Calculated properties

formula, space group, system, expt., functional, result
stannite copper zinc germanium selenide, -, (001) plane strained biaxially by +2%, unstrained Cu2ZnGeSe4 (I-42m): volume = 21.73 Å³/atom (diffraction), DFT (PBEsol), mean atomic volume 21.7 Å^3/atom
Y2ZrAs3, #139, -, -, DFT (r2SCAN), elastic stiffness c33 229.2 GPa; elastic stiffness c44 48.14 GPa; ν (Hill average) 0.225; longitudinal wave speed cL in a polycrystal 5.499 km s⁻¹; transverse sound velocity vt of the polycrystalline aggregate 3.276 km s⁻¹; Debye temperature ΘD from the average sound velocity 379.6 K
RhCuAg3, Cm, -, -, MACE-MPA-0 (machine-learned potential), incompressibility 108 GPa
CaPdAg4, #216, -, -, DFT (r2SCAN), DOS within ~0.2 eV of EF 0.258 states/eV per atom
TiIrGeSi, P4mm, on the lattice of RuIrGeSi, -, r2SCAN+SOC, DOS within ~0.2 eV of EF 0.449 states/eV per atom; average electron speed at the Fermi level 4.199 10⁵ m/s
Na2CdSiSeTe3, #8, -, -, DFT (r2SCAN), minimum optical phonon frequency ω_min at the Γ point (imaginary modes negative) 45.34 cm⁻¹
Co2PdPt5, #139, +1.2% uniaxial strain parallel to [001], -, DFT (PBEsol), mean atomic volume 14.0 Å^3/atom
SrAgO2, #12, -, -, MACE-MPA-0 (machine-learned potential), mean atomic volume 16.1 Å^3/atom